First-principles data

Crystal, Symmetry, Case, Theory, Remark, Result, measured
Ta3Mo2, R-3m, -, HSE, -, formation energy per atom -0.20 eV/atom, -
ordered Mg0.4Cd0.4Hg0.2Te, Imm2, +0.8% (100) biaxial strain, r²SCAN, -, maximum distance from Hg to its first-shell neighbors 2.863 Å; strain along the (100) plane normal -0.712 %, -
WIr5, Cmmm, -, PET-OMAD-S (machine-learned potential), -, Hill shear modulus 214.8 GPa; aggregate Young's modulus Y (VRH) 533.1 GPa; νH 0.241; polycrystalline longitudinal sound velocity 5.322 km s⁻¹; aggregate shear-wave velocity VS 3.108 km s⁻¹; elastic Debye temperature θD 423.3 K, -
Ti6ZnSi, Pm-3, -, r²SCAN, -, electronic density of states near the Fermi level (within about 0.2 eV) 1.052 states/eV per atom, -
Sr6S5Se, C2/m, -, DSH, -, theoretical Eg^dir 4.675 eV, -
FeAu5, Cmmm, -, r²SCAN, -, magnetic moment per atom 0.56 μB per atom, -
BeZnSe2, Cm, -, GGA-PBEsol, -, atomic volume 19.4 Å3/atom, -
BaCaCu, P4/nmm, -, r²SCAN, -, "bulk resistivity × MFP, c direction 21.79 10⁻¹⁶ Ω m²", -
Gd3C, Immm, -, HSE, -, atomic volume 26.9 Å3/atom, -
RbTlHfF6, P312, -, DFT-LDA, -, orientationally averaged effective hole mass (harmonic average) 4.372 m₀, -
MgZnO2, I41/amd, -1.6% uniaxial strain along [001], r²SCAN, -, average lateral strain 0.534 %, -
ordered LiIn0.5Al0.5S2, I-4, -, GGA-PBEsol, -, formation energy per atom -1.12 eV/atom, -
ZnSiAs2, R3m, -1% (11-20) biaxial strain, SG4, -, electronic density of states near the Fermi level (within about 0.2 eV) 0.149 states/eV per atom; E(ε) − E(0) 1.566 meV/atom; mean in-plane normal stress in the tension-positive convention -1.087 GPa, -
Zr3CN2, P-3m1, -, rSCAN, doubtful: it includes the strain energy of another functional's geometry, formation energy per atom -1.73 eV/atom, -
TaPt, P4/nmm, -, r²SCAN, -, formation energy per atom -0.68 eV/atom, -
TaVGe, I4/mmm, -, MACE-MPA-0 (machine-learned potential), -, formation energy per atom -0.35 eV/atom, -
NbSi2C3, P63mc, -, HSE12+SOC, -, theoretical band gap 0.00 eV, -
CaPt3Al2, P6/mmm, -, GAM, -, electronic density of states near the Fermi level (within about 0.4 eV) 0.305 states/eV per atom, -
EuOH, R-3m, -1.5% (0001) biaxial strain, GGA-PBEsol, -, minimum optical phonon frequency ω_min at the Γ point (imaginary modes negative) 99.34 cm^-1, -
Cd2Hg3SSe4, R3m, -, DFT-LDA, doubtful: it includes the strain energy of another functional's geometry, formation energy per atom -0.32 eV/atom, -
MoRh3Zn2, P4/mmm, -, GGA-PBEsol, -, electronic density of states near the Fermi level (within about 0.2 eV) 0.611 states/eV per atom; Hill shear modulus 100.3 GPa; aggregate Young's modulus Y (VRH) 262.1 GPa; C11 380.6 GPa; C12 126.2 GPa; C13 194.3 GPa, -
V2Sn, I4/mmm, 3 GPa, r2SCAN+SOC, -, electronic density of states near the Fermi level (within about 0.2 eV) 0.630 states/eV per atom; ⟨vF⟩ 3.358 10⁵ m/s, -
SiC, Imm2, -, GGA-PBEsol, without LO-TO splitting, highest phonon wavenumber at q = 0 (without LO–TO splitting) 917 cm^-1, "SiC (3C (zinc blende), F-43m): highest zone-centre phonon = 797.5 cm⁻¹ (292 K, FTIR reflectance)"
Sn3Te2I2, C2/m, -, HSE, -, atomic volume 39.0 Å3/atom, -